Within SCAN, the (110) surface of diamond cubic silicon (space group Fd-3m) (H-capped slab of thickness 5.8 Å) is found to have an ionization energy of 5.10 eV.
Within LDA, the (110) surface of roquesite (copper indium sulfide) (5.8 Å thick) is found to have an ionization energy of 5.29 eV. In experiments on CuInS2 (I-42d), the ionisation energy is 5.05 eV.
The (001) surface of MgZr2O5 (space group Cmcm) (15.6 Å thick) was studied in GGA-PBE, where its ionization energy equals 5.38 eV.
Within r²SCAN, the (11-20) surface of Sn2GeSi (space group R3m) (H-capped slab of thickness 8.5 Å) is found to have an ionization energy of 4.65 eV.
Within GGA-PBEsol, the (11-20) surface of La2IrAgSb2 (space group R3m) (4.7 Å thick) is found to have an ionization energy of 3.40 eV.
Within GGA-PBEsol, the (010) surface of NaLiSb2Se4 (space group Cm) (14.3 Å thick) is found to have an ionization energy of 4.84 eV.
The (100) surface of HfGeO4 (space group Cmmm) (13.1 Å film) was studied in r²SCAN, where its ionization energy equals 8.31 eV.
The (11-20) surface of B2NP (space group R3m) (5.8 Å film) was studied in revPBE, where its ionization energy equals 5.28 eV.
Within GGA-PBE, the (001) surface of yttrium niobate (space group P2_1) (5.3 Å thick) is found to have an ionization energy of 3.56 eV.
Within GGA-PBE, a nanosheet of Ge5SiAsP5 (remark: doubtful) is found to have an ionization energy of 5.69 eV.
Within GGA-PBEsol, the (110) surface of rock-salt lithium hydride (18.3 Å thick) is found to have an ionization energy of 4.23 eV.
A (111) slab of strontium fluoride (around 10 angstroms thick, outermost fluorine swapped out for chlorine) was studied in HSE, where its ionization energy equals 9.60 eV.
The (001) surface of scheelite-type PbWO4 (space group I41/a) (9.0 Å film) was studied in GGA-PBEsol, where its ionization energy equals 6.99 eV.
A (110) film of SiO2 (about 12 Å thick) was studied in PBE0@PBE, where its ionization energy equals 9.59 eV.
Within GGA-PBE, the (010) surface of orthorhombic calcium hydride (5.3 Å thick) is found to have an ionization energy of 4.36 eV.
Within GGA-PBE, the (100) surface of HfWO4 (space group P2_1) (5.0 Å thick) is found to have an ionization energy of 4.78 eV.
Within GGA-PBE, the (101) surface of NaGaSe2 (space group I4/mcm) (7.4 Å thick) is found to have an ionization energy of 5.43 eV.
Within HSE, a nanosheet of Mo4SeS5Te2 (remark: doubtful) is found to have an ionization energy of 5.91 eV.
A nanosheet of W2S3Se (space group P2/m) (layer number N = 1) was studied in HSE (remark: doubtful), where its ionization energy equals 5.71 eV.
Within PBEsol+D3, the (110) surface of AlSb (space group F-43m) (13.2 Å film) is found to have an ionization energy of 4.71 eV. Experiment gives it an ionisation energy of 5.22 eV (single crystal, (110) face, 2e+17 carriers per cm³, 300 K, p-type, photoemission threshold).
A nanosheet of Hf2Se3S was studied in TPSS, where its ionization energy equals 5.67 eV.
Within GGA-PBE, the (110) surface of zinc-blende gallium phosphide (11.7 Å thick) is found to have an ionization energy of 5.32 eV. Experimentally, the (110) surface of GaP (F-43m) has an ionisation energy of 6.01 eV ((110) face).
A nanosheet of rhombohedral molybdenum disulfide (2-layer-thick film) was studied in rev-vdW-DF2 (remark: doubtful), where its ionization energy equals 5.63 eV. In the lab, MoS2 (2H monolayer, P63/mmc) shows an ionisation energy of 6.02 eV (monolayer, UPS).
Within r²SCAN, the (010) surface of lutetium(III) selenide (space group Immm) (8.3 Å thick) is found to have an ionization energy of 5.63 eV.